Simulation summary

SrAu₉Al₂ (I4₁/amd, tetragonal) / r2SCAN / plasma frequency: 4.52 eV / rms Fermi velocity: 6.70 ×10⁵ m/s / resistivity times mean free path: 17.5 ×10⁻¹⁶ Ω m² / lowest plasma frequency: 4.36 eV / highest plasma frequency: 4.84 eV / resistivity times mean free path along best axis: 15.4 ×10⁻¹⁶ Ω m²
BaSbO3 (R-3) / HSE06 / calculated band gap: 1.54 eV; vs measured: BaSbO3 (breathing-distorted cubic perovskite, Fm-3m): smallest direct gap = 2.54 eV (powder, 300 K, diffuse reflectance spectroscopy)
V2FeAl (I4/mmm) / r2SCAN / magnetisation: 0.59 T / spin polarisation at Fermi level: -9 %
Nb₃In (P4/mmm, tetragonal) / r2SCAN / width of hyperbolic range: 0.00 eV / mean interband ε2 from 800 to 2500 nm: 45
Sr₂SbH (P4/nmm, tetragonal) / r2SCAN+rVV10 / nearest neighbours (Sr–H): 2.46 Å / nearest neighbours (Sb–H): 3.30 Å
K₃Cr₂UTe₆ (C2/m, monoclinic) / r2SCAN+rVV10 / calculated least direct gap: 0.29 eV / calculated band gap with spin-orbit coupling: 0.00 eV
Sc₄AuGaO (Cmcm, orthorhombic) / r2SCAN / formation energy: -1.39 eV/atom
MgCrN₂ (Pna2₁, orthorhombic) / r2SCAN / states at the Fermi level per eV per atom of its element (Cr 3d): 0.24 / states at the Fermi level per eV per atom of its element (N 2p): 0.073
Na₃TlCe₂Se₆ (C2/m, monoclinic) / r2SCAN+rVV10 / states at the Fermi level: 1.00 per eV per atom
Ba₆Ge₂ON (P2₁/c, monoclinic) / r2SCAN+rVV10 / mean Bader charge (Ba): 1.20 e / mean Bader charge (Ge): -1.92 e / mean Bader charge (O): -1.49 e / mean Bader charge (N): -1.87 e
Ti₃Nb₂Mo (P2₁/m, monoclinic) / r2SCAN / unscreened plasma energy of free electrons: 3.59 eV / least unscreened plasma energy over polarisations: 3.21 eV / lowest plasmon: 10.19 eV / plasmonic quality −ε1/ε2 at 633 nm: 0.29 / sunlight absorbed by an opaque piece: 34 % / daylight through a 10 nm film: 24 %
ZnGaAl₅ (P4/mmm, tetragonal) / r2SCAN / field gradient Vzz (Zn): -1.83 ×10²¹ V/m² / field gradient's asymmetry (Zn): 0.00 / quadrupole coupling size (Zn): 5.39 MHz / highest NQR line (Zn): 1.62 MHz / field gradient Vzz (Ga): 0.55 ×10²¹ V/m² / field gradient's asymmetry (Ga): 0.00
CsCrVI₆ (P312, trigonal) / r2SCAN+U+rVV10 / quadrupole coupling size (Cr): 0.942 MHz / highest NQR line (Cr): 0.471 MHz / field gradient Vzz (V): 0.30 ×10²¹ V/m² / field gradient's asymmetry (V): 0.00 / quadrupole coupling size (V): 0.379 MHz / highest NQR line (V): 0.081 MHz
rhombohedral EuOF / r2SCAN / gap slope with pressure: 6.3 meV/GPa / calculated gap slope with log volume: -0.81 eV / calculated least direct gap slope with log volume: -0.81 eV / log moment slope with log volume: 0.13 / hydrostatic bulk modulus: 129 GPa
Ba₈CuSi₁₆ (Pm, monoclinic) / r2SCAN / mean Bader basin volume (Ba): 29.0 Å³ / mean Bader basin volume (Cu): 19.7 Å³ / mean Bader basin volume (Si): 29.3 Å³
Pd₂As (Cmc2₁, orthorhombic) / r2SCAN / resistivity times mean free path along worst axis: 26.7 ×10⁻¹⁶ Ω m²